* B1 magnesium oxide, +3% isotropic strain within the (111) plane: DFT (PBE) volume 10 Å3/atom [measured: unstrained MgO (Fm-3m): volume = 9.35 Å³/atom (300 K, diffraction)]
* B2 nickel monoaluminide (Pm-3m), +1.5% isotropic strain within the (111) plane: DFT (PBE) volume 12 Å3/atom [measured: unstrained NiAl (Pm-3m): volume = 11.96 Å³/atom (diffraction)]
* N5Nb3Ta2 (R-3m): DFT (PBE) volume 11 Å3/atom
* Ba2MnMoO6 (Fm-3m), +4.5% biaxial strain in the (001) plane: PBE+U net spin moment 0.5 μB/atom
* CoMnY (Imma): DFT (PBEsol) DOS within ~0.2 eV of E_F 1.036 states/eV per atom, spin polarization ratio near the Fermi energy -9.19 %, largest single-site spin moment (m_max) 2.165 μB
* Na3H6TaO7 (R3), +2.4% biaxial strain in the (0001) plane, other dimensions held: hybrid DFT (HSE06) calculated E_gap 5.8 eV
* titanium orthosilicate (Cmmm): DFT (r2SCAN) harmonic mean of the directional hole effective masses 1.738 m_e
* trigonal tellurium, -0.8% isotropic strain within the (0001) plane: r²SCAN+D3(BJ) calculated E_gap 0.2 eV [measured: unstrained Te (P3121): band gap = 0.33 eV (0 K)]
* niobium oxytribromide (C2/m): hybrid DFT (HSE06) calculated E_gap 2.2 eV
* MnFePt6 (P4/mmm): SevenNet-0 (machine-learned potential) volume 15 Å3/atom
* WS2, sheet, +4.5% uniaxial strain along a shortest lattice vector: DFT (PBE) mean nearest-neighbour distance 2.406 Å, thickness between the outermost atoms 3.104 Å, shortest S nearest-neighbour distance 2.406 Å, maximum first-shell S–neighbour separation r_max 2.445 Å, lateral strain ε_lat (in-plane) -1.050 %
* α-cesium tin iodide, +1% [001] uniaxial strain: DFT (PBEsol) volume 47 Å3/atom [measured: unstrained CsSnI3 (Pnma): volume = 43.59 Å³/atom (300 K, diffraction)]
* manganese telluride (P6_3/mmc), at p = 3 GPa: DFT-LDA mean Fermi velocity ⟨v_F⟩ 3.339 10⁵ m/s, largest single-site spin moment (m_max) 3.914 μB [measured: MnTe (NiAs type, P63/mmc) at ambient pressure: ordered moment = 5 μB (for Mn)]
* CuInO4Sn (Pmc2_1): SevenNet-l3i5 (machine-learned potential) volume 13 Å3/atom
* Ge2O5Sc2 (P-3m1): PBE0 calculated E_gap 2.1 eV
* famatinite AlAs4Ga3, +1% [100] uniaxial strain: MACE-MPA-0 (machine-learned potential) lowest zone-center optical phonon frequency (negative if imaginary) 84.70 cm-1